Relaxed structures from a DFT study of GaSb (F-43m) with Mg on 1.56% of the Ga sites (2.7×10²⁰ cm⁻³); periodic array of neutral dopants, at the undoped r2SCAN+rVV10 lattice

They can include metastable forms, forms that only their symmetry keeps from distorting, and reference structures, such as a clean host or a free molecule. Many lattices were held, and may come from another functional.

A doped cell (63 Ga, 1 Mg and 64 Sb atoms), relaxed in r2SCAN on the undoped crystal's lattice:
128
Lattice="0 12.2093 12.2093 12.2093 0 12.2093 12.2093 12.2093 0" pbc="T T T"
Mg 0 0 0
Ga 3.061 3.061 0.027
Ga 6.105 6.105 0.002
Ga 9.148 9.148 0.027
Sb 4.591 4.591 1.526
Sb 7.619 7.619 1.526
Sb 1.569 1.569 1.569
Sb 10.64 10.64 1.569
Ga 3.061 0.027 3.061
Ga 0.027 3.061 3.061
Ga 6.104 3.053 3.053
Ga 3.053 6.104 3.053
Ga 9.157 6.105 3.053
Ga 12.182 9.148 3.061
Ga 6.105 9.157 3.053
Ga 9.148 12.182 3.061
Sb 4.591 1.526 4.591
Sb 1.526 4.591 4.591
Sb 7.632 4.577 4.577
Sb 4.577 7.632 4.577
Sb 10.684 7.619 4.591
Sb 7.619 10.684 4.591
Sb 13.735 10.684 4.567
Sb 10.684 13.735 4.567
Ga 6.105 0.002 6.105
Ga 3.053 3.053 6.104
Ga 9.157 3.053 6.105
Ga 0.002 6.105 6.105
Ga 6.105 6.105 6.105
Ga 12.208 6.105 6.105
Ga 3.053 9.157 6.105
Ga 9.157 9.157 6.104
Ga 15.256 9.162 6.1
Ga 6.105 12.208 6.105
Ga 12.209 12.209 6.095
Ga 9.162 15.256 6.1
Sb 7.619 1.526 7.619
Sb 4.577 4.577 7.632
Sb 10.684 4.591 7.619
Sb 1.526 7.619 7.619
Sb 7.632 7.632 7.632
Sb 13.737 7.629 7.629
Sb 4.591 10.684 7.619
Sb 10.685 10.685 7.629
Sb 16.79 10.682 7.629
Sb 7.629 13.737 7.629
Sb 13.734 13.734 7.629
Sb 10.682 16.79 7.629
Ga 9.148 0.027 9.148
Ga 12.182 3.061 9.148
Ga 0.027 9.148 9.148
Ga 3.061 12.182 9.148
Ga 6.105 3.053 9.157
Ga 3.053 6.105 9.157
Ga 9.157 6.104 9.157
Ga 15.256 6.1 9.162
Ga 6.104 9.157 9.157
Ga 12.209 9.155 9.155
Ga 18.319 9.162 9.162
Ga 9.155 12.209 9.155
Ga 15.263 12.21 9.155
Ga 6.1 15.256 9.162
Ga 12.21 15.263 9.155
Ga 9.162 18.319 9.162
Sb 10.64 1.569 10.64
Sb 1.569 10.64 10.64
Sb 7.619 4.591 10.684
Sb 13.735 4.567 10.684
Sb 4.591 7.619 10.684
Sb 10.685 7.629 10.685
Sb 16.79 7.629 10.682
Sb 7.629 10.685 10.685
Sb 13.736 10.682 10.682
Sb 19.852 10.684 10.684
Sb 4.567 13.735 10.684
Sb 10.682 13.736 10.682
Sb 16.79 13.734 10.685
Sb 7.629 16.79 10.682
Sb 13.734 16.79 10.685
Sb 10.684 19.852 10.684
Ga 9.148 3.061 12.182
Ga 6.105 6.105 12.208
Ga 12.209 6.095 12.209
Ga 3.061 9.148 12.182
Ga 9.155 9.155 12.209
Ga 15.263 9.155 12.21
Ga 6.095 12.209 12.209
Ga 12.209 12.209 12.209
Ga 18.324 12.209 12.209
Ga 9.155 15.263 12.21
Ga 15.263 15.263 12.209
Ga 12.209 18.324 12.209
Sb 10.684 4.567 13.735
Sb 7.629 7.629 13.737
Sb 13.734 7.629 13.734
Sb 4.567 10.684 13.735
Sb 10.682 10.682 13.736
Sb 16.79 10.685 13.734
Sb 7.629 13.734 13.734
Sb 13.736 13.736 13.736
Sb 19.852 13.735 13.735
Sb 10.685 16.79 13.734
Sb 16.79 16.79 13.737
Sb 13.735 19.852 13.735
Ga 9.162 6.1 15.256
Ga 6.1 9.162 15.256
Ga 12.21 9.155 15.263
Ga 9.155 12.21 15.263
Ga 15.263 12.209 15.263
Ga 12.209 15.263 15.263
Ga 18.319 15.256 15.256
Ga 15.256 18.319 15.256
Sb 10.682 7.629 16.79
Sb 7.629 10.682 16.79
Sb 13.734 10.685 16.79
Sb 10.685 13.734 16.79
Sb 16.79 13.737 16.79
Sb 13.737 16.79 16.79
Sb 19.841 16.787 16.787
Sb 16.787 19.841 16.787
Ga 9.162 9.162 18.319
Ga 12.209 12.209 18.324
Ga 15.256 15.256 18.319
Ga 18.314 18.314 18.314
Sb 16.787 16.787 19.841
Sb 19.841 19.841 19.841
Sb 10.684 10.684 19.852
Sb 13.735 13.735 19.852
